formula & space group & system & theory & result & measured \\
\hline
PdAg7 & Fm-3m, No. 225 & - & MACE-MPA-0 (machine-learned potential) & lowest ω_opt(Γ) (< 0 if imaginary) 66.61 cm-1 & - \\
LiGaO2 & I-42d, No. 122 & - & DFT (r2SCAN) & lowest ω_opt(Γ) (< 0 if imaginary) 212.3 cm-1; average electronic part of the relative permittivity 3.129; orientationally averaged refractive index in the long-wavelength limit 1.769; birefringence (n_e − n_o) 0.045 & LiGaO2 (Pna21): electronic permittivity = 3.03 (along a, by spectroscopic ellipsometry), refractive index = 1.7351 (single crystal, at 580 nm, least principal value) \\
SrLaNi2N2 & P-4m2, No. 115 & - & DFT (PBEsol) & lowest ω_opt(Γ) (< 0 if imaginary) 101.7 cm-1 & - \\
Al2PAs & P3m1, No. 156 & ε_biax = +1.2% in the (0001) plane & GFN1-xTB (tight binding) & lowest ω_opt(Γ) (< 0 if imaginary) 69.26 cm-1 & - \\
LaCeIr2Ga6 & Amm2, No. 38 & ε_biax = +1% in the (001) plane & DFT (r2SCAN) & lowest ω_opt(Γ) (< 0 if imaginary) 50.66 cm-1 & - \\
HfCuSn & P6_3mc, No. 186 & - & DFT (PBEsol) & lowest ω_opt(Γ) (< 0 if imaginary) 91.85 cm-1 & - \\
ilmenite-type LiNbO3 & R-3 & -0.5% biaxial strain in the (0001) plane & DFT (PBEsol) & lowest ω_opt(Γ) (< 0 if imaginary) 168.8 cm-1; average electronic part of the relative permittivity 4.494; orientationally averaged refractive index in the long-wavelength limit 2.120; birefringence (n_e − n_o) -0.417 & unstrained LiNbO3 (R3c): electronic permittivity = 4.5 (single crystal, at 1060 nm, square of refractive index at 1.06 um), refractive index = 2.2 (average index), size of the birefringence = 0.09 (single crystal, at 589 nm) \\
Sc3As2 & R-3m & - & DFT (r2SCAN) & lowest ω_opt(Γ) (< 0 if imaginary) -43.63 cm-1 & - \\
Ga2PN & P4/mmm & +2.4% biaxial strain in the (001) plane & hybrid DFT (HSE06) & lowest ω_opt(Γ) (< 0 if imaginary) -288.6 cm-1 & - \\
Co2Zn2Ge & P-3m1, No. 164 & [11-20] axis strained by -2.4%, remaining dimensions unchanged & DFT (r2SCAN) & lowest ω_opt(Γ) (< 0 if imaginary) 118.7 cm-1 & - \\
Ni3Al & Fm-3m, No. 225 & - & rev-vdW-DF2 & lowest ω_opt(Γ) (< 0 if imaginary) 184.7 cm-1 & - \\
In5AlP4Sb2 & P3m1, No. 156 & - & GAM & lowest ω_opt(Γ) (< 0 if imaginary) 26.01 cm-1 & - \\
Hf2Pd3Ag & P4mm, No. 99 & [001] axis strained by +1%, remaining dimensions unchanged & PET-OMat-S (machine-learned potential) & lowest ω_opt(Γ) (< 0 if imaginary) 71.70 cm-1 & - \\
Cu2GaAlSe4 & I-4, No. 82 & +3.6% [110]/[001] shear strain & DFT (r2SCAN) & lowest ω_opt(Γ) (< 0 if imaginary) 65.03 cm-1 & - \\
V2W3 & R-3m, No. 166 & - & DFT (PBEsol) & lowest ω_opt(Γ) (< 0 if imaginary) 159.7 cm-1; basal-plane resistivity due to electron-phonon scattering at 300 K 5.658 μΩ·cm; c-axis electron-phonon resistivity at 300 K 6.122 μΩ·cm; total EPC strength λ 0.213; mean free path l_e of conduction electrons at 300 K 16.39 nm & - \\
Ag2GeS2Te & Cmc2_1, No. 36 & +3% [010]/[001] shear strain & DFT (PBEsol) & lowest ω_opt(Γ) (< 0 if imaginary) 22.56 cm-1 & - \\